tetragonal ZnCa2N2 [I4/mmm] by TPSS → atomic volume 16.2 A^3/atom; vs experimental value: volume = 16.26 Å³/atom (diffraction)
B2 TiOs [Pm-3m] by PBEsol → atomic volume 14.3 A^3/atom; vs experimental value: volume = 14.47 Å³/atom (diffraction)
BaCd2P2 [P-3m1] by PBEsol → atomic volume 24.8 A^3/atom
Li3In2 [R-3m] by PBEsol → atomic volume 18.4 A^3/atom; vs experimental value: volume = 19.18 Å³/atom (diffraction)
rock-salt hafnium(III) nitride [Fm-3m], at 6 GPa by PET-OMAD-S (machine-learned potential) → atomic volume 11.1 A^3/atom; vs experimental value: HfN (Fm-3m) at ambient pressure: volume = 11.53 Å³/atom (diffraction)
Al4As3P [P-43m] by r²SCAN → atomic volume 22.3 A^3/atom
cubic niobium(II) oxide [Pm-3m], at 3 GPa by PBEsol → atomic volume 12.1 A^3/atom; vs experimental value: NbO (Pm-3m) at ambient pressure: volume = 12.44 Å³/atom (diffraction)
SnGeSSe [R3m] by RPBE → atomic volume 26.5 A^3/atom
gallium mononitride, at 3 GPa by Tersoff (force field) → atomic volume 11.2 A^3/atom; vs experimental value: GaN (P63mc) at ambient pressure: volume = 11.52 Å³/atom (diffraction)
B3 beryllium telluride, +0.8% biaxial strain in the (001) plane by LAK → atomic volume 23.6 A^3/atom
ScAlN2 [P4/nmm] by PBEsol → atomic volume 9.9 A^3/atom
cubic Pb3Ca [Pm-3m] by PBEsol → atomic volume 28.8 A^3/atom; vs experimental value: volume = 29.25 Å³/atom (diffraction)